Ba2PdO2 (I4/mmm, tetragonal) / HSE06 / computed Eg (direct): 1.32 eV / theoretical density: 6.78 g/cm³
CoOF (Pmn21) / r²SCANh / computed Eg (direct): 2.33 eV / theoretical density: 5.03 g/cm³
β-Cu2HgI4 / HSEsol / computed Eg (direct): 1.88 eV / theoretical density: 6.17 g/cm³ / E_hull (compound itself excluded from the hull): -4 meV per atom [experiment: density 6.009 g/cm³; Cu2HgI4 (I-42m): band gap 1.96 eV (film, optical measurement)]
KNbO2 (P63/mmc) / HSEsol / computed Eg (direct): 2.31 eV / theoretical density: 5.59 g/cm³ / E_hull (compound itself excluded from the hull): -12 meV per atom
CsBO2 (Cmc2_1, orthorhombic) / HSE06 / computed Eg (direct): 5.57 eV
KNa3Cl4 (Pm-3m, cubic) / r²SCAN0 / computed Eg (direct): 7.37 eV / theoretical density: 2.10 g/cm³ / E_hull (compound itself excluded from the hull): 48 meV per atom
LiRhSe2 (P-3m1, trigonal) / HSE06 / computed Eg (direct): 1.54 eV
Cu2MoSe4 (I-42m, tetragonal) / r2SCAN / computed Eg (direct): 1.34 eV
MgCd2TeO6 (R3, rhombohedral) / r²SCANh / computed Eg (direct): 3.07 eV / theoretical density: 6.44 g/cm³ / E_hull (compound itself excluded from the hull): 17 meV per atom
Mg2AsN3 (Cmc2_1, orthorhombic) / HSE06 / computed Eg (direct): 2.58 eV / theoretical density: 3.83 g/cm³
NaTaO3 (Cmcm) / HSE06 / computed Eg (direct): 4.74 eV / theoretical density: 7.03 g/cm³ / E_hull (compound itself excluded from the hull): 86 meV per atom [experiment: NaTaO3 (Pnma): density 7.127 g/cm³ (single crystal); NaTaO3 (orthorhombic, Pnma): band gap 4.1 eV (direct)]
Cs5Nb2S4Br9 (Immm) / HSE06 / computed Eg (direct): 2.77 eV
Rb2Na3TlSe4 (P4_2/mcm, tetragonal) / HSE06 / computed Eg (direct): 1.80 eV
Li5Tc3O13 (P6_3, hexagonal) / r2SCAN / computed Eg (direct): 1.43 eV
PH2F3 (P1, triclinic) / HSE06 / computed Eg (direct): 8.05 eV
SnSe (Pnma, orthorhombic) / HSE06 / computed Eg (direct): 0.64 eV [experiment: smallest direct gap 1.2 eV (orthorhombic, 300 K)]
Sr2PBr (R-3m, rhombohedral) / HSEsol / computed Eg (direct): 2.29 eV / theoretical density: 3.85 g/cm³ / E_hull (compound itself excluded from the hull): -51 meV per atom
TlTeBrF6 (R3m) / HSE06 / computed Eg (direct): 3.10 eV
CsVF6 (Cmc2_1, orthorhombic) / HSE06 / computed Eg (direct): 5.17 eV
CsCu2F7 (Pmma) / r2SCAN / computed Eg (direct): 1.51 eV
Cs2NaTlF6 (Fm-3m, cubic) / HSE06 / computed Eg (direct): 5.70 eV / computed energy gap including spin-orbit interaction: 5.68 eV / theoretical density: 5.39 g/cm³ / E_hull (compound itself excluded from the hull): -28 meV per atom
Cs3SbS4 (P-42_1c, tetragonal) / r2SCAN / computed Eg (direct): 2.80 eV
CoF4 (P-1, triclinic) / r²SCAN+U / computed Eg (direct): 0.46 eV
O3-NaCrO2 (R-3m, rhombohedral) / HSE06 / computed Eg (direct): 4.94 eV
LiBa4Bi3O12 (Im-3m, cubic) / HSE06 / computed Eg (direct): 2.09 eV / theoretical density: 7.49 g/cm³ / E_hull (compound itself excluded from the hull): -19 meV per atom
Bi7O6S2F5 (I4mm) / r²SCAN+rVV10 / computed Eg (direct): 1.08 eV
NaTl2YF6 (Fm-3m) / HSE06 / computed Eg (direct): 5.77 eV
LiPt2AlO6 (R3, rhombohedral) / HSE06 / computed Eg (direct): 3.84 eV
Ni3V2O8 (R-3m, rhombohedral) / HSE06 / computed Eg (direct): 3.78 eV [experiment: Ni3V2O8 (Kagome staircase, commensurate antiferromagnetic state, Cmce): band gap 2.35 eV (single crystal, 1.6 K, optical absorption)]
IrSeI (P6_3mc, hexagonal) / HSE06 / computed Eg (direct): 1.76 eV
KSeO3 (P2_1/m, monoclinic) / HSE06 / computed Eg (direct): 5.27 eV
Mg2ZnAs2 (P3m1) / HSE06 / computed Eg (direct): 1.32 eV / theoretical density: 4.34 g/cm³ / E_hull (compound itself excluded from the hull): 6 meV per atom